BiSn3Ni4 (space group Cm, monoclinic) was studied in SevenNet-0 (machine-learned potential), where its B0 equals 101 GPa.

GeSi5 (space group P-3m1, trigonal) was studied in HSE06@PBE, where its computed minimum direct energy gap equals 1.744 eV.

Within DFT-PBEsol, HfCd4GeO8 (space group C2/m, monoclinic) (fixed Zn4HfGeO8 cell) is found to have a computed bandgap energy of 1.05 eV.

NiCoFe5Mn (space group Immm, orthorhombic) ((001)-plane biaxial strain: -1.5%) was studied in MEAM (force field), where its V/N equals 11.6 Å3/atom.

CoFe3S6 (space group R-3, rhombohedral) was studied in DFT-r2SCAN, where its magnetic moment per atom equals 0.31 μB per atom.

C4H6I2N2Zn (space group Cmcm, orthorhombic) (under 2 GPa) was studied in DFT (LDA), where its V/N equals 13.8 Å3/atom. When C4H6I2N2Zn (Cmcm) at ambient pressure is measured, the volume is 17.37 Å³/atom (220 K, diffraction).

Within SCAN+rVV10, AgRh2Ge (space group P4/mmm, tetragonal) (ordered P4/mmm structure with 67% unlike-atom pairs) (remark: doubtful: it includes the strain energy of another functional's geometry) is found to have a total energy with respect to the Fm-3m-ordered phase of 79.70 meV/atom.

Within DFT-PBEsol, Bi2YS4Cl (space group C2/m) is found to have a computed minimum direct energy gap of 1.803 eV.

Within DFT (LDA), ordered In0.4Ga0.4Al0.2Sb (space group C222, orthorhombic) (remark: doubtful: it includes the strain energy of another functional's geometry) is found to have a total energy with respect to the I-4m2-ordered phase of -0.130 meV/atom.

Cu4MnS5 (space group I-4, tetragonal) was studied in DFT-HSE06, where its magnetic moment per atom equals 0.10 μB per atom.

Within MACE-MPA-0 (machine-learned potential), WGe (space group P4/nmm, tetragonal) is found to have a B0 of 212 GPa.

Within MACE-MPA-0 (machine-learned potential), Al4Ga2CdLa (space group P4/mmm, tetragonal) (remark: doubtful: it relaxed to a cell whose proportions differ from the given one's by over 8%) is found to have an elastic modulus C44 of 37.33 GPa, a Poisson's ratio νH in the Hill approximation of 0.349, a longitudinal sound speed in the polycrystalline material of 4.454 km s⁻¹, a transverse elastic wave velocity in the polycrystal of 2.147 km s⁻¹ and an elastic Debye temperature θD of 262.4 K.

Within DFT-PBEsol, CuMgBa (space group P4/nmm, tetragonal) ((001)-plane biaxial strain: -2%) (remark: doubtful) is found to have a strain energy of 1.154 meV/atom.

ordered YAgSe0.75S0.25Te (space group Pm, monoclinic) (+1.8% shear deformation between [001] and [010]) was studied in DFT-r2SCAN (remark: doubtful), where its CBM effective mass equals 0.57 m_0.

GaPtMg (space group P-6m2, hexagonal) was studied in RPA@r²SCAN, where its heat of formation equals -0.66 eV/atom.

Al2CuGeO6 (space group P-3m1, trigonal) was studied in DFT (LDA) (remark: doubtful: it includes the strain energy of another functional's geometry), where its heat of formation equals -2.21 eV/atom.

Within DFT-r2SCAN, In3Ga3N3PAs2 (space group P1) (at 3 GPa) is found to have a V/N of 18.0 Å3/atom.

Within DFT-r2SCAN, Mn3SO8 (space group P2, monoclinic) (remark: not the ground state) is found to have a V/N of 9.2 Å3/atom.

C5N4 (space group R3c) (+6.75% shear strain between [1-100] and [11-20]) was studied in rev-vdW-DF2, where its strain energy equals 1.828 meV/atom and its shear stress equals 0.600 GPa.

CdZnCsBO3Cl2 (space group R3, rhombohedral) (under 1.5 GPa) was studied in DFT-HSE06, where its computed bandgap energy equals 4.89 eV.

Cs6AgAuO2 (space group P-6m2) was studied in DFT-HSE06, where its a-axis length equals 8.218 angstrom, its c equals 7.245 angstrom, its volumetric mass density equals 4.445 g/cm^3 and its average nearest-neighbor distance equals 3.083 angstrom.

Within MS-B86bl, Fe2Y4In3 (space group P2/m, monoclinic) is found to have a near-Fermi-level density of states (DOS, window half-width ≈ 0.2 eV) of 0.616 states/eV per atom, a degree of spin polarisation around EF of -14.90 % and a maximum local spin moment of 2.093 μB.

AlScMgTe4 (space group I-4, tetragonal) (-1% [110] uniaxial strain) was studied in DFT-HSE06, where its CBM effective mass equals 0.50 m_0.

Hg2Cd5Te7 (space group R3m, rhombohedral) was studied in PET-OMat-S (machine-learned potential), where its V/N equals 36.6 Å3/atom.